According to r2SCAN meta-GGA, Cd1 Hg3 Se2 Te2 (R3m) (on the lattice of Hg3ZnSe2Te2) has a calculated E$_{g}$ of 0.00 eV.
At the CAM-B3LYP level, Cd1 Cu4 Ge2 S2 Se6 Zn1 (Cm) shows a calculated E$_{g}$ of 3.69 eV.
According to r2SCAN meta-GGA, NiW8 (I4/mmm) (on the lattice of TiW8) has a calculated E$_{g}$ of 0.00 eV.
According to HSE06 hybrid DFT, Ca1 In2 Ni4 Sn1 (R$\bar{3}$m) has a calculated E$_{g}$ of 0.00 eV.
At the PBEsol+DMFT level, Al5 Co1 Rh1 (R3m) shows a calculated E$_{g}$ of 0.00 eV.
According to evGW0@PBEsol, BaSr3O8 (Fmmm) (-2% uniaxial strain along [001]) has a calculated E$_{g}$ of 5.24 eV.
At the r2SCAN meta-GGA level, Mo5 N3 V1 (P3m1) shows a calculated E$_{g}$ of 0.00 eV.
At the r2SCAN meta-GGA level, Sr2TaZrO6 (R-3) (on the lattice of Ca2TaZrO6) shows a calculated E$_{g}$ of 0.00 eV.
At the vdW-DF-C09 level, Pd9AgBi2 (P4/mmm) shows a calculated E$_{g}$ of 0.00 eV.
At the GGA-PBEsol level, titanite-type CaGe$_{2}$O$_{5}$ (C2/c) (-1.2% biaxial strain in the (100) plane) shows a calculated E$_{g}$ of 2.91 eV.
At the HSE03 level, S2 Se4 Sn1 Zr2 (P3m1) shows a calculated E$_{g}$ of 0.79 eV.
According to HSEsol, Fe1 La2 Li1 O6 (R$\bar{3}$) (-2% biaxial strain in the (11-20) plane) (remark: not the ground state) has a calculated E$_{g}$ of 2.42 eV.
At the BEEF-vdW level, TaNb2CrN4 (R3m) shows a calculated E$_{g}$ of 0.00 eV.
At the DD-r²SCANH level, C6H4ClNO2 (P1) (at 6 GPa) shows a calculated E$_{g}$ of 4.85 eV.
At the GGA-PBEsol level, Br1 I6 Li1 (R$\bar{3}$m) shows a calculated E$_{g}$ of 0.74 eV.
According to GGA-PBEsol, La3 S2 Te2 (C2/m) has a calculated E$_{g}$ of 0.00 eV.
According to HSE06 hybrid DFT, W (Im-3m) (-2.25% uniaxial strain along [111], other dimensions held) has a calculated E$_{g}$ of 0.00 eV. As measured, unstrained W (Im-3m) has a band gap of 0 eV (a metal, no gap).
According to GGA-PBEsol, EuAuBi (P63/mmc) (on the lattice of EuCuBi) has a calculated E$_{g}$ of 0.00 eV.
According to HSE06 hybrid DFT, Ba2 Ir1 O4 (I4/mmm) (-0.8% biaxial strain in the (100) plane) has a calculated E$_{g}$ of 0.00 eV. In experiments on Ba2 Ir1 O4 (I4/mmm), the band gap is 0.11 eV (film, 295 K, optical absorption edge).
At the TPSSh level, Mg3 Pb2 S4 Se2 Zn1 (P1) (-0.75% biaxial strain in the (001) plane) shows a calculated E$_{g}$ of 2.49 eV.
According to HSE06 hybrid DFT, Pb3GeO8 (P2) has a calculated E$_{g}$ of 0.61 eV.
At the r2SCAN meta-GGA level, Au1 Sr2 Zn1 (P2$_{1}$/m) (+0.75% biaxial strain in the (001) plane) shows a calculated E$_{g}$ of 0.00 eV.
At the HISS level, DyCu2Pb (Fm-3m) shows a calculated E$_{g}$ of 0.00 eV.
At the HSE06@PBE level, O4 Rb4 Si1 (P$\bar{1}$) shows a calculated E$_{g}$ of 4.29 eV.